DFT results

[GGA-PBEsol] hexagonal NdPt2Zn3 (P6/mmm): volume = 17.3 Å³ per atom
[HSE06 hybrid DFT] V3Al (Pm-3n): volume = 13.4 Å³ per atom
[SevenNet-0 (machine-learned potential)] tetragonal SmCoSi (P4/nmm), at 9 gigapascals: volume = 16.5 Å³ per atom
[PET-OMat-S (machine-learned potential)] Mg2SiGeO6 (P1), +1.5% uniaxial strain along [001]: volume = 11.3 Å³ per atom
[MACE-MPA-0 (machine-learned potential)] monoclinic CoNi2Se4 (C2/m): volume = 16.6 Å³ per atom
[r2SCAN meta-GGA] rhombohedral Sc2InGa2N5 (R3m), at 1.5 gigapascals: volume = 10.8 Å³ per atom
[GGA-PBEsol] orthorhombic ZrTiMn2Co2 (C222_1): volume = 12.9 Å³ per atom
[MACE-MPA-0 (machine-learned potential)] monoclinic PdIn (C2/m): volume = 19.3 Å³ per atom
[HSE06 hybrid DFT] rhombohedral SrLa2PbO6 (R-3): volume = 16.6 Å³ per atom
[LDA+U] trigonal Ba2NiPtO6 (P3m1) (remark: doubtful): volume = 13.6 Å³ per atom
[GGA-PBEsol] tetragonal La2Ni4AuSi3 (P-4m2): volume = 16.3 Å³ per atom
[HSE06+D3] AlGaTe2 (Cm), -1.5% biaxial strain in the (001) plane: volume = 30.6 Å³ per atom
[HSE06 hybrid DFT] cubic Rb2MgCdF6 (Fm-3m): volume = 15.4 Å³ per atom
[PET-MAD-S 1.6 (machine-learned potential)] Ca3Y (Cmmm), at 8 GPa: volume = 30.2 Å³ per atom
[GGA-PBEsol] Fe3Co6Ni2Pd4 (Cm), Cm order with 33% unlike pairs: volume = 11.9 Å³ per atom
[OFR2] K2NiF4-type Ba2ZrO4, ε_[001] = +2%, uniaxial: volume = 16.8 Å³ per atom [experiment: unstrained Ba2ZrO4 (I4/mmm): volume = 17.16 Å³/atom (diffraction)]